Calculated properties

r²SCAN gives MoPdPt in Cmme (2 + 2 superlattice) a V/N of 15 A^3/atom.
PET-OMat-S (machine-learned potential) predicts that GdScCu4 in Pmna (2 + 2 superlattice) has a V/N of 17 A^3/atom.
EAM (force field) gives Pt2Co3Cu3 in R-3m (2 + 2 superlattice) a V/N of 12 A^3/atom.
SevenNet-0 (machine-learned potential) predicts that CdTeSe2 in C2/m has a V/N of 28 A^3/atom.
optPBE-vdW predicts that ZrNi2Si2 in I4/mmm has a V/N of 14 A^3/atom. Measurements on ZrNi2Si2 (I4/mmm) find a volume of 13.61 Å³/atom (diffraction).
HSE predicts that ordered Mo0.25W0.75 in Immm has a V/N of 16 A^3/atom.
MACE-MPA-0 (machine-learned potential) predicts that YLu in P-3m1 (2 + 2 superlattice) has a V/N of 31 A^3/atom.
r²SCAN gives FeCoSi in Pnma (remark: doubtful: it relaxed to a cell whose proportions differ from the given one's by over 8%) a V/N of 11 A^3/atom.
HSE predicts that SrY2Se2S2 in P2/m (3 + 3 superlattice) has a V/N of 29 A^3/atom.
r²SCAN gives Ni2BC in Amm2 (1 + 1 superlattice) a V/N of 8 A^3/atom.
r²SCAN predicts that CrB-type YGe has a V/N of 23 A^3/atom.
SevenNet-l3i5 (machine-learned potential) gives CoPdMnNi in R-3m (2 + 2 superlattice) a V/N of 12 A^3/atom.